DFT results

| crystal | symmetry | method | Debye temperature Θ_D from the average sound velocity [K] | measured |
|---|---|---|---|---|
| GaCd2LiSe4 | I-42m, tetragonal | DFT (PBEsol) | 202.5 | - |
| In4PdSr | Cmcm, orthorhombic | DFT (PBEsol) | 218.8 | - |
| BaSrCaLaTe4 | P2/m | HSE12s | 210.4 | - |
| Ga3Al3As2Sb4 | C222, orthorhombic | SevenNet-l3i5 (machine-learned potential) | 196.0 | - |
| Cd3PbS4 | Cm, monoclinic | r2SCAN meta-GGA | 168.2 | - |
| titanium disilicide | P21/m, monoclinic | HSE06 hybrid DFT | 729.2 | TiSi2 (Fddd): Debye temperature 662 K (single crystal, calorimetric, T^3 term of the specific heat) |
| CdSiSbAs | I212121 | HSE06 hybrid DFT | 267.5 | - |
| TaLaN2O | Pbcm, orthorhombic | DFT (PBEsol) | 463.4 | - |
| In5N4P | R3m, rhombohedral | DFT (PBEsol) | 323.0 | - |
| Y4N2STeSe | Cm, monoclinic | PET-OMat-S+D3(BJ) (machine-learned potential) | 301.5 | - |
| AgBS2 | P21, monoclinic | r2SCAN meta-GGA | 226.6 | - |
| SnInNi | F-43m, cubic | SevenNet-l3i5 (machine-learned potential) | 211.2 | - |
| Al4PAs2Sb | I-4, tetragonal | GFN1-xTB (tight binding) | 318.7 | - |
| Pb8Se3S5 | P2/m, monoclinic | PET-MAD-S 1.6 (machine-learned potential) | 190.2 | - |
| Mg5S4Se | I4/mmm, tetragonal | SG4 | 524.8 | - |
| AlAgTeSe | I212121, orthorhombic | HSE06 hybrid DFT | 206.7 | - |